Calculated properties

## hexagonal ZnY2SnS6 (space group P-6m2, #187)
DFT-PBE results
volume: 24.2 Å³/atom

## chalcopyrite AgInS2 (space group I-42d, #122)
DFT-PBEsol results
lattice constant a: 5.800 Å
lattice constant c: 11.33 Å
density: 4.999 g/cm³
mean distance to the nearest neighbour: 2.484 Å
shortest distance from S to its first shell of neighbours: 2.476 Å
longest distance from S to its first shell of neighbours: 2.509 Å
measured: a = 5.828, c = 11.19 Å (chalcopyrite, L.T., 298 K), density 5 g/cm³ (chalcopyrite, low-temperature form)

## orthorhombic ordered Ge1.5Si1.5N4 (space group Imm2, #44), +1.5% isotropic strain within the (001) plane
DFT (LDA) results
hole mass (harmonic mean over directions): 0.747 m_e
energy relative to the unstrained cell: 6.205 meV/atom
mean in-plane stress, positive in tension: 7.254 GPa

## orthorhombic ordered In0.5Ga0.5Te (space group I222, #23), +1% isotropic strain within the (010) plane
DFT-PBE results
energy relative to the unstrained cell: 0.716 meV/atom
mean in-plane stress, positive in tension: 0.399 GPa

## AlN
HSE06@PBE results
theoretical smallest direct gap: 5.525 eV
measured: band gap 5.9 eV (hexagonal, 293 K)

## B3 ZnO
WC results
volume: 11.8 Å³/atom
measured: ZnO (P63mc): volume 11.90 Å³/atom (293 K, diffraction)

## monoclinic Ag2As2S3Te3 (space group Cm, #8)
DFT-PBEsol results
density of states within about 0.2 eV of the Fermi level: 0.355 states/eV per atom

## orthorhombic ordered MoS0.5Se1.5 (space group Pmn21, #31), -2.4% biaxial (001) strain at constant perpendicular cell length
MACE-MPA-0+D3(BJ) (machine-learned potential) results
energy relative to the unstrained cell: 18.88 meV/atom
mean in-plane stress, positive in tension: -6.729 GPa

## HfSeTe, sheet
DFT-PBE results
electron affinity: 4.80 eV

## Pt3Ge (space group C2/m)
DFT-PBE results
remark: doubtful
density of states within about 0.2 eV of the Fermi level: 0.252 states/eV per atom

## Fe2Co3Ni2 (space group I4mm)
PET-OMat-S (machine-learned potential) results
elastic constant C44: 89.65 GPa

## CsCl-type LaHg
DFT-PBEsol results
density of states within about 0.2 eV of the Fermi level: 1.385 states/eV per atom
mean Fermi velocity: 3.488 10⁵ m/s